First-principles data

r2SCAN gives orthorhombic magnesium tin nitride a calculated band gap of 1.58 eV. Experiment gives MgSnN2 (alloy, Fm-3m) a band gap of 2.3 eV. PBEsol+DMFT at 600 K with a fixed double counting, paramagnetic gives Fe3Ni13 (P-6m2) a paramagnet's gap by DMFT of 0.0 eV, a largest instantaneous local moment along one axis by DMFT of 2.81 μB and a paramagnet's largest lasting local moment along one axis by DMFT of 2.59 μB. r2SCAN+U gives manganese(III) arsenate (P21/c) a bulk modulus of 73 GPa. r2SCAN gives iron distannide (I4/mcm) a bulk modulus of 81 GPa. r2SCAN gives Ti6TlSb (Pm-3) a shear modulus of 50 GPa and a Young's modulus of 131 GPa. derived from the RPA on the spins' coupling (on r2SCAN+U's orbitals) predicts that Fe7Ti5O18 (P1) has a lead of the best antiparallel order over parallel spins by the RPA of 44 meV per magnetic atom. r2SCAN predicts that Zr2TiC2 (C2/m) has a formation energy of -0.83 eV per atom. r2SCAN predicts that lanthanum diarsenide (P21/c) has an energy to give off solid As of 0.04 eV per As atom and a mass that the first step gives off as As of 25.9 %. HSE06 predicts that PtThTe2 (P3m1) has a calculated least direct gap of 1.42 eV and a calculated band gap with spin-orbit coupling of 0.58 eV. the RPA on formation and cohesion (on r2SCAN's orbitals) predicts that rhodium monosilicide (Pnma) has a cohesive energy by the RPA of 5.83 eV per atom and a formation energy by the RPA of -0.77 eV per atom. In the lab, RhSi (P213) shows a formation enthalpy of -122.17 kJ/mol, or -0.63312 eV/atom. r2SCAN predicts that a Mn2Rh(010) slab (Cmcm) has a surface energy of 2.00 J/m². r2SCAN+DMFT at 600 K with a fixed double counting, paramagnetic gives Th2Fe17 (R-3m) a paramagnet's gap by DMFT of 0.0 eV, a largest instantaneous local moment along one axis by DMFT of 2.29 μB and a paramagnet's largest lasting local moment along one axis by DMFT of 1.54 μB. a learned potential, harmonic, on a structure that the potential relaxed and DFT didn't gives orthorhombic bismuth metasilicate (Cmc21) a lowest optical phonon at Γ (negative if imaginary) by a learned potential of 51 cm⁻¹, a highest phonon at Γ without the LO shift by a learned potential of 1060 cm⁻¹, a lowest phonon among the waves that double the cell (negative if imaginary) by a learned potential of 22 cm⁻¹, a most imaginary phonon (negative, or 0 if there is none) by a learned potential of 0 cm⁻¹, a top of the phonon spectrum by a learned potential of 1094 cm⁻¹ and a mean phonon frequency by a learned potential of 372 cm⁻¹. r2SCAN gives rock salt caesium hydride (Fm-3m) a formation energy of -0.26 eV per atom. As measured, it has a formation enthalpy of -13.48 kcal/mol (298 K, dissociation pressure). r2SCAN gives rock salt lanthanum monoxide (Fm-3m) a calculated band gap of 0.00 eV. Measurements on it find a band gap of 0 eV (NaCl type, metallic, no gap). r2SCAN gives the (105) surface of Mo2N (I41/amd) a surface energy of 2.42 J/m². r2SCAN+U predicts that In3CrF6 (Pnnm) has a bulk modulus of 28 GPa. r2SCAN+rVV10 gives an AgIn3Sb2Te2(001) slab (P-4m2) a surface energy of 0.29 J/m². r2SCAN+rVV10 gives BiPd2Te3 (P-3m1) a bulk modulus of 62 GPa. r2SCAN gives the (112) surface of NaReO4 (I41/a) a surface energy of 0.23 J/m². HSE06 predicts that benitoite-type BaSi4O9 has a calculated least direct gap of 6.40 eV. HSE06+D3 predicts that ordered AgGaTe1.5Se0.5 (C2) has a bulk modulus in HSE06 of 55 GPa, a shear modulus in HSE06 of 18 GPa, a Young's modulus in HSE06 of 48 GPa, a mean sound speed of 1.917 km/s and a shear modulus of the softest plane and direction of 10.2 GPa. AFQMC on the volume (with the RPA's size correction) predicts that scheelite-type strontium tungsten oxide has a volume by AFQMC of 14.49 Å³ per atom and a correction by AFQMC to the volume of -1.2 %. r2SCAN gives ZrWTc2 (Fm-3m) a formation energy of -0.31 eV per atom.